First-principles data

[SevenNet-l3i5 (machine-learned potential)] O8Si3Sn (Fmm2), pressure: 3 GPa: volume = 19.6 Å³ per atom
[PBE] magnesium cadmium zinc oxide (MgCdZn2O4) (P1), ordering with P1 symmetry, 47% of pairs unlike: volume = 13.4 Å³ per atom
[PBE] FeIr2In7 (Fmm2): volume = 21.6 Å³ per atom
[rev-vdW-DF2] MoSe2Te2W (P-6m2), +1.2% (0001) biaxial strain: volume = 23.3 Å³ per atom
[PET-OMat-S (machine-learned potential)] rock-salt LuS (Fm-3m), -1% biaxial strain in the (110) plane: volume = 19.2 Å³ per atom [measured: unstrained LuS (Fm-3m): volume = 18.85 Å³/atom (diffraction)]
[PBE] Li-Ni-Tl compound Li6Ni2Tl3 (R-3m): volume = 16.3 Å³ per atom
[PBEsol] strontium cadmium arsenide (SrCd2As2) (P-3m1), ε_[1-100] = +3%, uniaxial: volume = 25.5 Å³ per atom
[EAM (force field)] Fe-Co compound Fe3Co2 (C2/m), -1% (010) biaxial strain: volume = 11.4 Å³ per atom
[SevenNet-0 (machine-learned potential)] rhombohedral BaTiO3 (R3m), -3% uniaxial strain along [0001]: volume = 13.2 Å³ per atom [measured: unstrained BaTiO3 (R3m): volume = 12.84 Å³/atom (diffraction)]
[PBE] titanium platinum nickel silicide (Ti4Pt3NiSi8) (Pm): volume = 15.4 Å³ per atom
[r2SCAN] CFKO3Sr (P-6m2): volume = 16.1 Å³ per atom [measured: volume = 16.07 Å³/atom (293 K, diffraction)]
[PET-OMat-S (machine-learned potential)] cesium barium silicide (Cs2BaSi4) (Ima2): volume = 36.0 Å³ per atom
[vdW-DF-cx] AlInNSb (Cm): volume = 20.1 Å³ per atom
[WC] cubic CsSnCl3 (Pm-3m): volume = 33.5 Å³ per atom [measured: volume = 33.35 Å³/atom (diffraction)]
[PBE] zinc indium tin oxide (ZnIn2SnO6) (P-6m2): volume = 13.2 Å³ per atom
[r2SCAN] Ag-In compound Ag2In (Cm), +2.4% (001) biaxial strain: volume = 19.5 Å³ per atom
[PET-OMAD-S (machine-learned potential)] GeIrNiSi (Pmc2_1), ε_[010] = -1%, uniaxial: volume = 13.6 Å³ per atom
[PBEsol] zirconium tungsten aluminum carbide (ZrWAlC) (P-6m2), pressure: 8 GPa: volume = 14.2 Å³ per atom
[PBE+D3(BJ)] NbS3TeW (Pmm2), ε_[001] = +0.8%, uniaxial: volume = 19.7 Å³ per atom
[PET-OMAD-S (machine-learned potential)] zirconium niobium carbide (Zr3Nb3C4) (P3m1): volume = 14.3 Å³ per atom
[r2SCAN] FHZn (F-43m): volume = 9.7 Å³ per atom
[PBEsol] Heusler AlNbRu2: volume = 14.3 Å³ per atom [measured: volume = 14.43 Å³/atom (diffraction)]
[MACE-MPA-0 (machine-learned potential)] niobium manganese boride (NbMnB4) (Pmmm), ε_[010] = -3%, uniaxial: volume = 8.5 Å³ per atom
[Stillinger-Weber (force field)] Hg6S5Se (P3m1): volume = 25.6 Å³ per atom